With LDA, we obtain for 4H-SiC (space group P63mc) a cell volume per atom of 10.1 Å³ per atom. Experimentally, SiC (R3m) has a volume of 10.33 Å³/atom (diffraction). Calculations on NbS₂ (space group P3̄m1) with PBE+D3(BJ) yield a cell volume per atom of 18.2 Å³ per atom. Calculations on Ge₄SSeTe₂ (space group Pm) with rev-vdW-DF2 yield a cell volume per atom of 25.2 Å³ per atom. With LDA, we obtain for C14 TiMn₂ a cell volume per atom of 11.9 Å³ per atom. In experiments on it, the volume is 13.27 Å³/atom (diffraction). Calculations on CdCl2 (space group R-3m) (-1.5% uniaxial strain along [1-100]) with PET-OMat-S+D3(BJ) (machine-learned potential) yield a cell volume per atom of 25.1 Å³ per atom. Experiment gives unstrained CdCl2 (R-3m) a volume of 24.94 Å³/atom (diffraction). With PBE, we obtain for Hf₃Nb₃C₅ (space group Cm) (biaxial ε_∥ = -3%, (100) plane) a cell volume per atom of 12.4 Å³ per atom. Calculations on Ti₄Co₇Ge₃Si₃ (space group R3m) with PET-OMat-S (machine-learned potential) yield a cell volume per atom of 12.8 Å³ per atom. Calculations on MgZnTe2 (space group R3m) (-1% uniaxial strain along [11-20]) with MACE-MPA-0 (machine-learned potential) yield a cell volume per atom of 32.1 Å³ per atom. With PET-OMAD-S+D3(BJ) (machine-learned potential), we obtain for Lu₃Sc₂N₅ (space group R3̄m) a cell volume per atom of 11.8 Å³ per atom. Calculations on pyrochlore Sc2Si2O7 (space group Fd-3m) (at 6 GPa) with r2SCAN yield a cell volume per atom of 8.9 Å³ per atom. In the lab, Sc2Si2O7 (C2/m) at ambient pressure shows a volume of 11.47 Å³/atom (diffraction). Calculations on β-NaS (space group P63/mmc) (-3% biaxial strain in the (11-20) plane) with PBE+D3 yield a cell volume per atom of 21.1 Å³ per atom. In experiments on unstrained NaS (R-3m), the volume is 26.23 Å³/atom (diffraction). With PBEsol, we obtain for MnFe₆Pd (space group P4/mmm) a cell volume per atom of 11.6 Å³ per atom. Calculations on HfGeO₄ (space group P4̄m2) with PET-OMat-S+D3(BJ) (machine-learned potential) yield a cell volume per atom of 10.6 Å³ per atom. When HfGeO4 (I41/a) is measured, the volume is 10.34 Å³/atom (diffraction). With PET-OMat-S+D3(BJ) (machine-learned potential), we obtain for CuPt-ordered In₀.₅Al₀.₅P (space group R3m) (+1.5% uniaxial strain parallel to [112̄0]) a cell volume per atom of 22.9 Å³ per atom. Calculations on InTe (space group Fm-3m) (at 4.5 GPa) with PBE+D3 yield a cell volume per atom of 27.7 Å³ per atom. As measured, InTe (Fm-3m) at ambient pressure has a volume of 29.22 Å³/atom (diffraction). Calculations on Al₄P₂AsSb (space group Pm) with PBE+D3(BJ) yield a cell volume per atom of 22.9 Å³ per atom. Calculations on Sr₂NbTiO₆ (space group P4/mmm) (+1.6% uniaxial strain parallel to [001]) with PBE yield a cell volume per atom of 13.0 Å³ per atom. Calculations on demicheleite-(Cl) (BiSCl) with PBE+D3(BJ) yield a cell volume per atom of 25.2 Å³ per atom. When it is measured, the volume is 25.79 Å³/atom (diffraction). With PBE+U, we obtain for Ag₂CoMn₃O₈ (space group R3m) a cell volume per atom of 11.8 Å³ per atom. With PBEsol, we obtain for Pb₄Sn₂Bi₂O₁₃ (space group Imm2) a cell volume per atom of 15.1 Å³ per atom. Calculations on Pb₂SnSe₃ (space group P3̄m1) (under an applied pressure of 3 GPa) with PBE yield a cell volume per atom of 27.7 Å³ per atom. With PET-MAD-S 1.6 (machine-learned potential), we obtain for MnP-type IrSi (space group Pnma) a cell volume per atom of 14.4 Å³ per atom. Experiment gives IrSi (Pnma) a volume of 13.99 Å³/atom (diffraction). With PET-MAD-S 1.6 (machine-learned potential), we obtain for wurtzite CdS (space group P63mc) (+2% uniaxial strain along [11-20]) a cell volume per atom of 25.5 Å³ per atom. When unstrained CdS (P63mc) is measured, the volume is 25.12 Å³/atom (diffraction). Calculations on NaLaHf2O6 (space group Amm2) with MACE-MPA-0 (machine-learned potential) yield a cell volume per atom of 13.9 Å³ per atom. With PBE, we obtain for NaCl-type ScBi a cell volume per atom of 27.4 Å³ per atom. With PBEsol, we obtain for ReMoO₆ (space group P42₁2) a cell volume per atom of 13.5 Å³ per atom. Calculations on SrCaRu₂O₆ (space group I4̄2m) with PET-OMat-S (machine-learned potential) yield a cell volume per atom of 12.1 Å³ per atom. Calculations on ordered Sc₀.₅Ga₀.₅N (space group Pmc2₁) with PET-OMAD-S+D3(BJ) (machine-learned potential) yield a cell volume per atom of 12.4 Å³ per atom. Calculations on NiFe (space group C2/m) with PET-OMat-S (machine-learned potential) yield a cell volume per atom of 11.2 Å³ per atom. Measurements on NiFe (P4/mmm) find a volume of 11.49 Å³/atom (diffraction). Calculations on MgZnAl₄O₈ (space group F4̄3m) (biaxial ε_∥ = +3.6%, (001) plane) with rigid-ion Morse (force field) yield a cell volume per atom of 9.5 Å³ per atom. Calculations on Cs₂RbFeF₆ (space group Fm3̄m) with PBE+U yield a cell volume per atom of 20.7 Å³ per atom. Calculations on rock-salt LaSb with revPBE yield a cell volume per atom of 35.9 Å³ per atom. As measured, it has a volume of 33.93 Å³/atom (diffraction).